NiSi<sub>2</sub> in #140, using the NiAl<sub>2</sub> cell parameters; r2SCAN+rVV10; density of states within about 0.2 eV of the Fermi energy: 0.372 states/eV per atom
ZrOTe in #129; r2SCAN; cell volume per atom: 20.7 Å^3/atom
AgCl in #194; vdW-DF3-opt1 (remark: without LO-TO splitting); maximum zone-center phonon frequency (no LO-TO splitting): 230 cm-1; vs experimental value: AgCl (Fm-3m): highest zone-centre phonon = 119 cm⁻¹ (25 K, far-infrared reflection)
Hf2TiPt9 in P-3m1, -1.5% biaxial strain in the (0001) plane; PBEsol; calculated E<sub>gap</sub>: 0.00 eV
Fe5Ni in P4/mmm, -1.5% uniaxial strain along [001]; HISS (remark: not the ground state); net magnetization: 2.60 μB/atom
CdBiP in I212121; r2SCAN; formation energy from the elements: 0.01 eV per atom
BaZn<sub>2</sub>InSn in #119, using the BaAu<sub>2</sub>InSn cell parameters; PBEsol; phonon resistivity ρ<sub>ph</sub> perpendicular to c at T = 300 K: 17.57 μΩ cm; ρ<sub>c</sub> (phonon-limited, 300 K): 47.08 μΩ cm; electron-phonon mass enhancement parameter λ: 0.466; electron mean free path at 300 K: 7.573 nm
Nb<sub>2</sub>Ru in #123; PBEsol; cell volume per atom: 16.1 Å^3/atom
CdMgSSe in #8; DD-RSH-CAM; calculated direct gap E<sub>g</sub>,dir: 3.353 eV
Hf<sub>2</sub>V<sub>3</sub>Mn in #166; PET-OMat-S (machine-learned potential); lowest optical phonon frequency at Γ (imaginary shown as negative): 124.3 cm-1
SrLuZn2Ga2 in P-3m1; LDA; density of states within about 0.2 eV of the Fermi energy: 0.392 states/eV per atom
HfZr<sub>2</sub>O<sub>6</sub> in #162; r2SCAN (remark: doubtful); electron band mass: 1.11 mₑ